First-principles data

Formula	Symmetry	Case	Method	Remark	Result	expt.
ordered Sn₀.₇₅Ge₀.₂₅O₂	P4̄m2, tetragonal	+1% equibiaxial strain in (110)	rigid-ion Morse (force field)	-	volume per atom 12.6 A^3/atom	-
PdBa₂Ge	R3m, rhombohedral	-	DFT (r2SCAN)	-	e-ph resistivity at 300 K (I ∥ ab) 38.46 μΩ·cm; e-ph resistivity at 300 K (I ∥ c) 172.5 μΩ·cm; λ 0.237; electron mean free path at 300 K 8.521 nm	-
6H-CdI₂	P3m1, trigonal	-	hybrid DFT (HSE06)	-	calculated direct band gap 3.425 eV	CdI2 (P63mc): smallest direct gap 3.8 eV (at an unstated temperature, by optical reflectivity, on a single crystal)
InLaTe₂	R3m, rhombohedral	-	DFT-LDA	-	volume per atom 35.0 A^3/atom	-
Si₂Se	Cmcm, orthorhombic	under an applied pressure of 2 GPa	hybrid DFT (HSE06)	doubtful	calculated direct band gap 0.373 eV	-
ordered TaSi₁.₅Ge₀.₅C₂	I4̄m2, tetragonal	-	DFT (r2SCAN)	-	D(E) averaged from about 0.2 eV below to about 0.2 eV above E_F 0.525 states/eV per atom	-
ordered In₀.₈Ga₀.₂P	I4̄, tetragonal	-	PET-OMat-S (machine-learned potential)	without LO-TO splitting	maximum zone-center phonon frequency (no LO-TO splitting) 338 cm⁻¹	-
Ag₃CuBa₂O₄	C2/m, monoclinic	-	MACE-MPA-0 (machine-learned potential)	-	volume per atom 19.0 A^3/atom	-